Simulation summary

## Ag$_{6}$SrZn$_{6}$ (#12), neutral antisite zinc on the silver sublattice (site 2 of 3), 26 atoms per supercell
AM05 results
density of electronic states g(E) within roughly 0.4 eV on either side of the Fermi level: 0.311 states/eV per atom

## AuInTe$_{3}$Zr (#63), (010) surface, 7.5 Å slab
DFT (r2SCAN) results
electron work function: 4.11 eV

## AlBaCu$_{2}$ (#59), (010) surface, 13.9 Å slab
HSE12 results
electron work function: 3.27 eV

## CrHf$_{2}$In (#123), (110) surface, 11.5 Å slab
hybrid DFT (HSE06) results
total magnetic moment per atom: 0.32 Bohr magnetons per atom

## MoNbV$_{2}$ (#123), (110) surface, 4.3 Å slab
r2SCAN+SOC results
electron work function: 4.52 eV

## Pd$_{2}$SnY (#225)
r2SCAN+SOC results
average volume per atom: 19.2 Å³/atom
measured: volume = 18.81 Å³/atom (diffraction)

## Ge$_{6}$HfTi$_{8}$V (#121)
PET-OMat-S (machine-learned potential) results
bulk modulus: 129 GPa

## BrCl$_{3}$Cs$_{2}$Sn (#107), (100) surface, 5.5 Å slab
DFT-PBEsol results
electron affinity χ: 2.05 eV